Calculated properties

rev-vdW-DF2 run on VPdPt2 [P4/mmm, tetragonal] finished: mean density of states in a window of roughly ±0.4 eV centred on E_F = 1.054 states/eV per atom, spin polarization ratio near the Fermi energy = 67.05 %, largest local magnetic moment (spin contribution) = 1.319 μ_B
DFT (PBEsol) run on ordered Sc0.5Al0.5N [R3m, rhombohedral] finished: formation energy from the elements = -1.49 eV per atom
r2SCAN-L run on LiRuF6 [P312], +2.4% biaxial strain in the (0001) plane finished: computed bandgap energy = 1.39 eV
r2SCAN meta-GGA run on VW3N4 [Amm2], on the lattice of TaW3N4 finished: mean density of states in a window of roughly ±0.2 eV centred on E_F = 0.542 states/eV per atom
DFT (PBEsol) run on Sn2PbSi [P3m1, trigonal], under 3 GPa finished: lowest optical-branch frequency at the BZ center (negative for an imaginary mode) = 13.36 1/cm
r2SCAN meta-GGA run on CdSnSe2 [P4/mmm, tetragonal] finished: mean density of states in a window of roughly ±0.2 eV centred on E_F = 0.170 states/eV per atom
DFT (PBEsol) run on BaBO3 [P1] (remark: doubtful) finished: directional harmonic mean hole mass ⟨1/m_h*⟩⁻¹ = 3.485 mₑ
PET-OMat-S (machine-learned potential) run on ordered Cu2CdSi0.5Ge0.5S4 [Pm, monoclinic] finished: transverse wave speed c_T in a polycrystalline solid = 2.485 km/s, Debye temperature Θ_D from the average sound velocity = 306.1 K
DFT (PBEsol) run on Al3As2Sb [Imm2, orthorhombic] finished: volume per atom = 24.8 A^3/atom
HSE06+BSE run on YAlO3 (yttrium orthoaluminate) [P21/m, monoclinic] finished: RI at 589 nm (incl. excitons) = 1.839 [lab value: YAlO3 (perovskite): refractive index 1.94 (emission peak 347 nm)]
r2SCAN meta-GGA run on WSi2C3 [Imm2, orthorhombic], +0.75% [001] uniaxial strain (remark: without LO-TO splitting) finished: maximum zone-center phonon frequency (no LO-TO splitting) = 777 1/cm
DFT (PBEsol) run on Cs6OTeS [P3m1, trigonal] finished: electron effective mass m* = 0.32 mₑ
SevenNet-l3i5+D3(BJ) (machine-learned potential) run on TiSi3O8 [P-4, tetragonal] finished: formation energy from the elements = -2.81 eV per atom
r2SCAN meta-GGA run on LiCdCl3 [Pm-3m, cubic] finished: computed smallest valence-to-conduction band gap at the same k-point = 3.486 eV
DFT (PBEsol) run on MgCd2HgTe4 [P-42m], at 4 GPa finished: volume per atom = 31.3 A^3/atom
DFT (PBEsol) run on IrNi [Pmmn], on the lattice of IrRh finished: λ = 0.350, electron mean free path at room temperature = 4.179 nm
HSE06+D3(BJ) run on HgHI [P1, triclinic] (remark: doubtful) finished: electron effective mass m* = 0.40 mₑ
HSE06 hybrid DFT run on HfPtCu2 [P4/mmm] finished: lowest optical-branch frequency at the BZ center (negative for an imaginary mode) = 69.53 1/cm
HSE06 hybrid DFT run on Nb2MoCo [P4/mmm] finished: mean density of states in a window of roughly ±0.2 eV centred on E_F = 0.474 states/eV per atom, spin polarization ratio near the Fermi energy = 48.26 %, largest local magnetic moment (spin contribution) = 1.880 μ_B
r2SCAN meta-GGA run on CsRbCaH4 [I4mm, tetragonal] (remark: without LO-TO splitting) finished: maximum zone-center phonon frequency (no LO-TO splitting) = 1095 1/cm
r2SCAN meta-GGA run on Mo2TiSi3 [Amm2, orthorhombic], +1.5% [010] uniaxial strain finished: distance from molybdenum to the furthest atom in its first coordination sphere = 3.247 Å, mean transverse strain ε_trans = -0.322 %
SG4 run on LiZn2ScSe4 [I-42m, tetragonal] finished: mean electronic dielectric constant ε_∞ = 6.383, zero-frequency electronic refractive index (directional average) = 2.526, optical birefringence (extraordinary minus ordinary) = 0.071
DFT-LDA run on TaNi2Al [P4/mmm, tetragonal] finished: mean density of states in a window of roughly ±0.2 eV centred on E_F = 0.691 states/eV per atom
r2SCAN meta-GGA run on MgCN2 (magnesium cyanamide) [R-3m, rhombohedral] finished: lattice parameter a = 3.264 Å, unit-cell edge length c = 14.12 Å, density = 2.459 g/cm3, nearest-neighbor distance averaged over all atoms = 1.467 Å, minimum first-shell coordination distance d_min of C = 1.223 Å, distance from carbon to the furthest atom in its first coordination sphere = 1.223 Å [lab value: a = 3.273, c = 14.128 Å (powder X-ray diffraction)]
DFT (PBEsol) run on chalcopyrite AgTlSe2 finished: shear modulus (VRH average) = 12.85 GPa, modulus of elasticity (Hill average) = 35.49 GPa, c11 = 58.58 GPa, c12 = 45.18 GPa, c13 = 44.99 GPa, c33 = 59.65 GPa
PET-OMat-S (machine-learned potential) run on Sr2Pb [Fm-3m] finished: polycrystalline longitudinal sound velocity = 2.889 km/s, transverse wave speed c_T in a polycrystalline solid = 1.722 km/s, Debye temperature Θ_D from the average sound velocity = 160.4 K
r2SCAN meta-GGA run on D022 VAl3 [I4/mmm], -1.6% uniaxial strain along [100] finished: unit-cell edge length c = 8.258 Å, density = 3.821 g/cm3, nearest-neighbor distance averaged over all atoms = 2.635 Å, minimum first-shell coordination distance d_min of Al = 2.635 Å, distance from aluminum to the furthest atom in its first coordination sphere = 2.801 Å, mean transverse strain ε_trans = 0.416 % [lab value: unstrained VAl3 (D022, I4/mmm): a = 3.78, c = 8.321 Å]
r2SCAN meta-GGA run on In4GaN4Sb [R3m, rhombohedral] finished: lowest optical-branch frequency at the BZ center (negative for an imaginary mode) = 22.98 1/cm
HSE06 hybrid DFT run on Bi2PS [R-3m] finished: computed bandgap energy = 0.00 eV
HSE06 hybrid DFT run on Tl3AsSe3 (thallium arsenic selenide) [R3m, rhombohedral], under 1.5 GPa (remark: without LO-TO splitting) finished: maximum zone-center phonon frequency (no LO-TO splitting) = 252 1/cm
r2SCAN meta-GGA run on Cu4S3O [I-42m, tetragonal], under 2.5 GPa finished: lowest optical-branch frequency at the BZ center (negative for an imaginary mode) = 96.07 1/cm
MACE-MPA-0 (machine-learned potential) run on VTeSe [P2/m] (remark: doubtful: it includes the strain energy of another functional's geometry) finished: E_mix (ref. VTe2 and VSe2, both P-3m1) = -9.546 meV/atom